First-principles data

Task: estimate the r2SCAN result for the neutral Si vacancy (VSi) (site 3 of 4) in tetragonal CaY3Si8 (space group P-4m2, tetragonal) (supercell of 24 atoms).
Answer: electronic density of states near the Fermi level (within about 0.4 eV) 0.303 states/eV per atom

Q: What does r2SCAN give for the (010) facet of orthorhombic TaW2Mo (space group Immm, orthorhombic) (8.9 Å thick film)?
A: The work function φ is 4.65 eV.

Q: What does PBEsol give for the (100) facet of tetragonal ordered Cd0.2Zn0.8S0.2Se0.8 (space group I-4m2, tetragonal) (6.0 Å thick film)?
A: The electron affinity (EA) is 3.84 eV.

Task: estimate the PBEsol result for Hf8InGaC4Te2 (space group Imm2).
Answer: formation energy -0.84 eV atom⁻¹

Task: estimate the r2SCAN result for Ge substituting for Bi in Ba3ScBi2O9 (space group P-3m1) (1 in 4).
Answer: electronic density of states near the Fermi level (within about 0.4 eV) 0.073 states/eV per atom

Q: What does HISS give for CdHg2Te3 (space group I-4m2)?
A: The theoretical direct band gap is 0.662 eV.

Task: estimate the MACE-MPA-0 (machine-learned potential) result for orthorhombic Fe3B (space group Pnma, orthorhombic).
Answer: V/N 9.8 Å3/atom

Q: What does LDA give for a sheet of monoclinic Hf2TaSSe5 (space group Cm, monoclinic) (thickness of 2 layers)?
A: The work function φ is 5.24 eV.

Q: What does HISS give for the (001) facet of triclinic Cu7GaAl4 (space group P-1, triclinic) (6.3 Å thick film)?
A: The work function φ is 4.60 eV.

Q: What does SCAN+rVV10 give for a neutral N interstitial in ZrNb2C3 (space group Immm) (30-atom cell, from the pure elements) (remark: doubtful: it includes the strain energy of another functional's geometry)?
A: The formation energy is 2.79 eV.

Task: estimate the HSE06 result for monoclinic La4BiP2Te (space group P2/m, monoclinic).
Answer: V/N 31.0 Å3/atom

Q: What does HSE06 give for Cl substituting for Br (ClBr) in trigonal CsScMnBr6 (space group P312, trigonal) (doped with 5.56% chlorine)?
A: The theoretical widest gap in the density of states around EF is 4.083 eV, the theoretical ε(lowest unoccupied) − ε(highest occupied) is 4.083 eV, the total magnetic moment per cell is 15 Bohr magnetons and the maximum local spin moment is 4.668 Bohr magnetons.

Q: What does r2SCAN give for cubic K2NbRuO6 (space group Fm-3m, cubic)?
A: The electronic density of states near the Fermi level (within about 0.4 eV) is 0.468 states/eV per atom.

Task: estimate the PBEsol+U result for the (001) facet of beta-ZnMoO4 (7.3 Å thick film) (remark: doubtful: it includes the strain energy of another functional's geometry).
Answer: E_surf 1.04 J m⁻²

Q: What does LDA give for a (10-10) film of MgCd2S3 (thickness ≈ 10 Å, indexed as {211} in the underlying cubic cell, Zn substituted for the outermost Cd)?
A: The theoretical direct band gap is 0.935 eV.

When Mg2GeO4 (spinel, Fd-3m) is measured, the optical gap is 5.1 eV (film, spectroscopic ellipsometry).
Q: What does HISS give for Cd substituting for Mg (CdMg) in cubic Mg2GeO4 (space group Fd-3m, cubic) (substituted fraction x = 1/16)?
A: The theoretical widest gap in the density of states around EF is 5.972 eV and the theoretical ε(lowest unoccupied) − ε(highest occupied) is 5.972 eV.

Q: What does HISS give for the (100) facet of tetragonal Nb8Ni (space group I4/mmm, tetragonal) (19.1 Å thick film)?
A: The work function φ is 3.58 eV.

Task: estimate the r2SCAN result for Si substituting for Ge (SiGe) in cubic Sc4Rh7Ge6 (space group Im-3m, cubic) (substituted fraction x = 1/12).
Answer: substitution energy -0.40 eV

Task: estimate the r2SCAN result for Ti substituting for Cr (next to 8 Au and 4 Cr) in Cr3Au5 (space group Cmmm) (1 in 12) (remark: not the ground state; doubtful).
Answer: electronic density of states near the Fermi level (within about 0.4 eV) 0.548 states/eV per atom, near-EF spin polarization 27.77 %, total magnetic moment per cell 46.13 Bohr magnetons and maximum local spin moment 3.973 Bohr magnetons

Q: What does HISS give for the (11-20) surface of CdGeTeO6 (space group P312) (10.1 Å film)?
A: The theoretical energy band gap is 3.36 eV.

Task: estimate the r2SCAN result for orthorhombic In7N2PAs4 (space group Imm2, orthorhombic).
Answer: lattice parameter along the a axis 4.089 angstrom, cell parameter along the b axis 4.091 angstrom and lattice parameter c 39.79 angstrom

Q: What does GAM give for In substituting for Al in a sheet of AlAsSiS (1 in 12) (remark: doubtful)?
A: The ionization potential (IP) is 5.70 eV.

Q: What does optB88-vdW give for the (100) facet of tetragonal RuIr2Cu2Al4 (space group I-4m2, tetragonal) (6.1 Å thick film) (remark: doubtful: it includes the strain energy of another functional's geometry)?
A: The E_surf is 0.87 J m⁻².

Experimentally, FeAl6 (Cmcm) has a = 7.437 Å (diffraction, on the paper's own axes).
Task: estimate the r2SCAN result for orthorhombic FeAl6 (space group Cmcm, orthorhombic).
Answer: lattice parameter along the a axis 7.375 angstrom, cell parameter along the b axis 6.411 angstrom and lattice parameter c 8.686 angstrom